- WSSe, two-dimensional structure, biaxially strained in-plane by -1%: LDA (remark: doubtful) ionization potential 5.30 eV
- monoclinic BiSbSeTe$_{2}$ (C2/m), two-dimensional structure, 2 monolayers: r2SCAN+D4 ionization potential 5.00 eV
- orthorhombic CdZnNa$_{4}$S$_{4}$ (I222), (001) face, t$_{film}$ = 10.9 Å: r2SCAN ionization potential 5.08 eV
- tetragonal ZnBaPF (P4/nmm), (100) face, t$_{film}$ = 6.3 Å: vdW-DF2 ionization potential 3.67 eV
- hexagonal Sb$_{2}$Ge$_{3}$O$_{9}$ (P6$_{3}$/m), two-dimensional structure, 2 monolayers: r2SCAN+D3(BJ) ionization potential 5.88 eV
- orthorhombic titanium disulphide (TiS$_{2}$) (Pca2$_{1}$), (110) face, t$_{film}$ = 12.7 Å: PBEsol ionization potential 5.51 eV
- monoclinic AlInSc$_{3}$N$_{5}$ (Cm), (010) face, t$_{film}$ = 6.7 Å: PBEsol ionization potential 4.14 eV
- cubic RuTiTe (F$\bar{4}$3m), (110) face, t$_{film}$ = 10.7 Å: r2SCAN ionization potential 4.09 eV
- SrInAl2Sb (P3m1), (11-20) surface, 4.5 Å film: PBEsol ionization potential 4.01 eV
- trigonal ordered InP$_{0.5}$Sb$_{0.5}$ (P3m1), (11$\bar{2}$0) face, t$_{film}$ = 8.9 Å: PBE ionization potential 4.93 eV
- monoclinic GaIn$_{3}$TeSe$_{3}$ (Cm), two-dimensional structure, 1-layer slab: PBE+D3 (remark: doubtful) ionization potential 5.76 eV
- B1 common salt, (110) face, t$_{film}$ = 14.1 Å: PBE0@PBE ionization potential 7.70 eV [lab value: NaCl (Fm-3m): ionisation energy 9 eV]
- w-aluminium nitride, (11$\bar{2}$0) face, t$_{film}$ = 9.3 Å: PBE ionization potential 5.85 eV [lab value: AlN (P63mc): ionisation energy 9.5 eV (air-exposed epitaxial film, unchanged after sputter and anneal, synchrotron ARUPS)]
- orthorhombic titanium(IV) oxide (TiO$_{2}$) (Pnma), (001) face, t$_{film}$ = 18.0 Å: PBE ionization potential 6.59 eV [lab value: TiO2 (P42/mnm): ionisation energy 7.36 eV (single crystal, (001) face, photoelectron spectroscopy)]
- orthorhombic Al$_{2}$YN$_{3}$ (Cmc2$_{1}$), (110) face, t$_{film}$ = 15.0 Å: HSE06@PBE ionization potential 4.57 eV
- tungsten(IV) telluride (WTe$_{2}$), two-dimensional structure: HSE06 ionization potential 5.03 eV
- trigonal ordered Mg$_{0.5}$Zn$_{0.5}$Se (P3m1), (11$\bar{2}$0) face, t$_{film}$ = 8.3 Å: PBEsol+D3(BJ) ionization potential 6.07 eV
- Te8Se (C2), (100) surface, 14.8 Å film: HSE06@PBE ionization potential 4.90 eV
- wurtzite ZnO (P63mc), (10-10) surface, 5.6 Å film: PBE+D3(BJ) ionization potential 5.80 eV [lab value: ionisation energy 7.82 eV ((10-10) face)]
- bismuth sulphide (Bi$_{2}$S$_{3}$), two-dimensional structure: r2SCAN ionization potential 6.70 eV
- CuPt-ordered GaP$_{0.5}$As$_{0.5}$, (11$\bar{2}$0) face, t$_{film}$ = 9.7 Å: HSE06@PBE ionization potential 5.46 eV
- Cu2S, (001) film, about 8 Å thick: HSE06 ionization potential 5.24 eV
- orthorhombic SnSi$_{5}$ (Imm2), (010) face, H-capped slab of thickness 17.8 Å: HSE06 ionization potential 4.60 eV
- In2Al3GaSe4S2, sheet: r2SCAN (remark: doubtful) ionization potential 6.10 eV
- trigonal ordered AlAs$_{0.5}$Sb$_{0.5}$ (P3m1), (11$\bar{2}$0) face, t$_{film}$ = 10.4 Å: PBEsol ionization potential 5.05 eV
- alpha-quartz silicon(IV) oxide, (0001) face, t$_{film}$ = 5.5 Å: LDA ionization potential 8.51 eV [lab value: SiO2 (amorphous): ionisation energy 9.4 eV]
- cubic gallium monophosphide, (110) face, t$_{film}$ = 5.8 Å: PBEsol ionization potential 5.44 eV [lab value: ionisation energy 5.95 eV ((110) face)]
- rhombohedral ZnSiSe$_{3}$ (R3c), (11$\bar{2}$0) face, t$_{film}$ = 12.9 Å: PBE (remark: doubtful: the cells may differ in a second way, such as a distortion that only some of them made, so their differences needn't come from the stated change) ionization potential 5.75 eV
- orthorhombic ZnHgCdTe$_{3}$ (Imm2), (100) face, t$_{film}$ = 4.5 Å: PBEsol ionization potential 5.14 eV
- CaAl2Si2-type BaCd2As2 (P-3m1), (10-11) surface, 13.9 Å film: r2SCAN+D3(BJ)-ATM ionization potential 4.49 eV
- orthorhombic manganese(II) selenite (MnSeO$_{3}$) (Pnma), (100) face, t$_{film}$ = 6.0 Å: LDA (remark: not the ground state) ionization potential 5.49 eV
- orthorhombic ZrGeTe$_{4}$ (Cmc2$_{1}$), (110) face, t$_{film}$ = 3.8 Å: HSE06@PBE ionization potential 5.43 eV